Simulation summary

AlB<sub>2</sub>O<sub>6</sub>Sr [R-3, #148], pressurized to 6 GPa by r2SCAN meta-GGA → DOS within ~0.2 eV of E<sub>F</sub> 0.772 states/eV per atom
ordered FeSn<sub>0.5</sub>Si<sub>0.5</sub> [P4/mmm, #123], at the lattice parameters of Fe<sub>2</sub>GaSi by DFT (PBEsol) → DOS within ~0.2 eV of E<sub>F</sub> 0.371 states/eV per atom, average band velocity magnitude at E<sub>F</sub> 2.975 10⁵ m/s, polycrystalline shear modulus in the Voigt-Reuss-Hill approximation 142.5 GPa, Young's modulus E in the Hill approximation 378.4 GPa, elastic stiffness c11 562.4 GPa, elastic stiffness c12 225.2 GPa
CaH2Se2 [P-3m1] by HISS → calculated minimum direct band gap 4.614 eV
In<sub>4</sub>P<sub>4</sub>SeZn [R3m, #160], under biaxial strain of +2.4% in the (0001) plane, other dimensions fixed by DFT (PBEsol) → hole conductivity effective mass (directional harmonic mean) 0.101 m_0, energy relative to the unstrained structure 13.20 meV per atom, mean in-plane normal stress in the tension-positive convention 3.410 GPa
As<sub>2</sub>O<sub>6</sub>Pb [P-31m, #162] by rSCAN → electron effective mass 0.37 m_0
Ni<sub>5</sub>PSn [P4/mmm, #123] by LDA (VWN) → DOS within ~0.2 eV of E<sub>F</sub> 0.594 states/eV per atom
Sn4S5Te3 [P3m1] by r2SCAN+D3(BJ) → mean atomic volume 26.3 Å^3/atom
ordered ZnS<sub>0.2</sub>Te<sub>0.8</sub> [R-3m, #166] by r2SCAN meta-GGA (remark: doubtful) → DOS within ~0.2 eV of E<sub>F</sub> 0.332 states/eV per atom
Ni<sub>5</sub>Pu [P6/mmm, #191], (0001) biaxial strain, ε = +1% by mBEEF → DOS within ~0.2 eV of E<sub>F</sub> 1.904 states/eV per atom, spin polarisation in the vicinity of the Fermi level 47.19 %, highest spin moment of any atom 4.953 μB
C<sub>2</sub>N<sub>4</sub>Si [Pn-3m, #224], (001) biaxial strain, ε = +3% by HSE06 hybrid DFT → calculated E<sub>gap</sub> 5.61 eV
Hg4ZnSe5 [R-3m] by DFT (PBEsol) → calculated E<sub>gap</sub> 0.00 eV
BIn<sub>3</sub>P<sub>4</sub> [Imm2, #44], under biaxial strain of +2.4% in the (001) plane, other dimensions fixed by r2SCAN meta-GGA → energy relative to the unstrained structure 9.862 meV per atom, mean in-plane normal stress in the tension-positive convention 2.868 GPa
SrBi2NbO6 [R3] by SevenNet-0 (machine-learned potential) (remark: doubtful: it relaxed to a cell whose proportions differ from the given one's by over 8%) → K<sub>0</sub> 69 GPa
Sc2Mn4SiGeC2 [Amm2], +4.5% shear strain between [100] and [001] by r2SCAN meta-GGA → calculated E<sub>gap</sub> 0.00 eV
Cr<sub>3</sub>Cu<sub>2</sub>S<sub>8</sub>Ta [R-3m, #166] by WC (remark: not the ground state) → DOS within ~0.4 eV of E<sub>F</sub> 0.293 states/eV per atom, spin polarisation in the vicinity of the Fermi level 41.21 %, highest spin moment of any atom 2.762 μB
Sr4Ru2CoNiSi4 [P1] by MACE-MPA-0 (machine-learned potential) → E<sub>form</sub> -0.53 eV per atom
AgPSb<sub>2</sub>Se<sub>2</sub> [I-4m2, #119], at the lattice parameters of AgIn<sub>2</sub>PSe<sub>2</sub> by r2SCAN meta-GGA → DOS within ~0.2 eV of E<sub>F</sub> 0.400 states/eV per atom
IrPt<sub>5</sub>TaW [Amm2, #38] by r2SCAN meta-GGA → K<sub>0</sub> 302 GPa
ordered AlP<sub>0.25</sub>As<sub>0.25</sub>Sb<sub>0.5</sub> [Cm, #8], +3% axial strain along [001] at fixed cross-section by HSE06 hybrid DFT (remark: doubtful) → electron effective mass 0.33 m_0
GeLaNi [P6<sub>3</sub>/mmc, #194] by MACE-MPA-0 (machine-learned potential) → K<sub>0</sub> 74 GPa
KS<sub>2</sub>Sn [R-3m, #166] by r2SCAN meta-GGA → elastic-constant Debye temperature T<sub>D</sub> 238.8 K
Nb5Mn3 [P4/mmm] by DFT (PBEsol) → E<sub>form</sub> -0.09 eV per atom
Pd<sub>12</sub>Re [Im-3, #204] by DFT (PBEsol) → density 12.40 g cm⁻³, mean nearest-neighbor separation 2.619 Å, unit cell dimension a 7.318 Å, avg. NN distance at the Re site (12 neighbors) 2.619 Å
CrF<sub>4</sub>Sr [I4/mcm, #140], ferromagnetic (101) sheets with alternating magnetization by LAK (remark: doubtful: it includes the strain energy of another functional's geometry) → energy referenced to the state obtained from a ferromagnetic (FM) initial guess 1.86 meV per Cr atom
Ba<sub>2</sub>LaO<sub>6</sub>Ta [R-3, #148], ε_[1-100] = -0.75%, uniaxial by HSE06 hybrid DFT → c 14.88 Å, density 7.129 g cm⁻³, mean nearest-neighbor separation 2.176 Å, shortest bond length from O to its first coordination sphere 2.000 Å, maximum first-shell bond length around oxygen 2.001 Å, average lateral strain 0.372 %
CdCu<sub>4</sub>In [F-43m, #216] by vdW-DF-cx (remark: doubtful: it includes the strain energy of another functional's geometry) → E<sub>form</sub> -0.03 eV per atom
O<sub>6</sub>PdPtSe<sub>2</sub> [P-1, #2], ε_[001] = -2%, uniaxial by r2SCAN+rVV10 → unit cell dimension a 3.942 Å, unit cell dimension b 5.872 Å, c 6.498 Å, density 6.148 g cm⁻³, mean nearest-neighbor separation 1.788 Å, shortest bond length from Pd to its first coordination sphere 2.018 Å
Ge2S3 [Pnma] by r2SCAN+rVV10 → mean atomic volume 20.6 Å^3/atom
ordered In<sub>0.4</sub>Al<sub>0.6</sub>P<sub>0.8</sub>Sb<sub>0.2</sub> [Cm, #8] by r2SCAN meta-GGA (remark: doubtful) → hole conductivity effective mass (directional harmonic mean) 0.276 m_0
Fe<sub>2</sub>O<sub>4</sub>Sr [Imma, #74] by HSE06 hybrid DFT (remark: doubtful: two programs disagree under PBEsol) → mean nearest-neighbor separation 1.989 Å, c 8.884 Å
AlAs<sub>3</sub>BGa [Cm, #8], at the lattice parameters of GaAlBP<sub>3</sub> by DFT (PBEsol) → polycrystalline shear modulus in the Voigt-Reuss-Hill approximation 55.30 GPa, Young's modulus E in the Hill approximation 147.4 GPa, ν<sub>VRH</sub> 0.333, longitudinal sound velocity v<sub>l</sub> (polycrystalline) 6.390 km/s, v<sub>t</sub> (polycrystal) 3.200 km/s
LiCrO<sub>2</sub> (lithium chromium oxide) [C2/m, #12], (001) biaxial strain, ε = -0.75% by rigid-ion Morse (force field) (remark: doubtful: it relaxed to a cell whose proportions differ from the given one's by over 8%) → mean atomic volume 8.7 Å^3/atom; vs measured: unstrained LiCrO2 (R-3m): volume 8.76 Å³/atom (diffraction)